Computed values

Formula, Space group, System, Method, Result, expt.
BaMgF4, Cmc21, -, DD-PBE0+SOC, computed Eg (direct) 12.35 eV, optical gap 9.5 eV (absorption onset from transmission and excitation spectra)
tetragonal ZnNaAsO4, I-4, -, SevenNet-0 (machine-learned potential), G_Hill 16.30 GPa; Young's modulus (Voigt–Reuss–Hill average) 43.68 GPa; elastic tensor component C11 70.50 GPa; elastic tensor component C12 32.05 GPa; elastic tensor component C13 38.46 GPa; elastic tensor component C33 53.04 GPa, -
cubic NiGe2, Fm-3m, -, OFR2, ΔEf -0.2 eV/atom, -
orthorhombic ordered Cd0.5Hg0.25Zn0.25S, Pmm2, -, r2SCAN meta-GGA, CBM effective mass 0.13 mₑ, -
Mg3SnTe4, P4/mmm, -, PET-OMat-S (machine-learned potential), compression modulus 44 GPa, -
2H-AlCuO2, P63/mmc, -1.2% biaxial strain in the (11-20) plane, DFT (PBEsol), computed Eg (direct) 2.463 eV, -
FrRbAg2Te2, P-3m1, +2.25% shear strain between [11-20] and [1-100], HSE06 hybrid DFT, mean nearest-neighbour distance 3.159 angstrom; minimum first-shell distance around Rb 3.783 angstrom; longest Rb bond length in the first coordination shell 3.851 angstrom, -
BeAu2Br4, I-42m, -, rSCAN, cell volume per atom 28 Å^3/atom, -